Simulation summary

crystal; symmetry; system; method; remark; calculated direct gap Eg,dir [eV]; experimental value
Rb4HfPtBr12; #164; -; hybrid DFT (HSE06); -; 2.529; -
Ga2TeSe; #187; under an applied pressure of 2 GPa; PBE0@PBE; -; 1.411; GaTe0.5Se0.5 (alloy, monoclinic, C2/m): band gap = 1.8 eV (nanostructure, photoluminescence)
CoSb3 skutterudite; -; -; hybrid DFT (HSE06); -; 0.746; band gap = 0.23 eV (skutterudite)
ScAlN2; #115; -; DFT-PBE; -; 2.944; -
SiO2; #20; +2% (001) biaxial strain; DFT-PBEsol; -; 5.714; unstrained SiO2 (P42/mnm): optical gap = 8.75 eV (single crystal, 290 K, optical absorption threshold)
GeSSe; -; sheet; DFT (LDA); doubtful: the gap is so narrow that the bands may be crossed or inverted; 0.585; -
Pb2ZrTiO6; #107; -; HSEsol; -; 3.985; -
YLuTa2O8; #5; -; PBE0@PBE; -; 6.870; -
BiSbSe3; #8; -; HSE06@PBE; doubtful: the step to a band edge, which was taken from another method's bands, may not hold here; 0.519; -
Pb2SnO4; #135; -2.4% (100) biaxial strain; PBEsol0; -; 3.932; -
B1 RbCl; -; -; GW (G0W0@PBE); -; 7.764; band gap = 8.2 eV (NaCl type)
KNaH2Te2; #6; -; SCAN; -; 2.659; -